Computed values

* K3Cu3Th2S7 (space group Cmcm), on the r2SCAN structure: PBE0 calculated least direct gap 3.04 eV; vs lab value: optical gap = 2.49 eV (at an unstated temperature, by optical spectroscopy)
* columbite CoNb₂O₆: r2SCAN0 calculated least direct gap 4.97 eV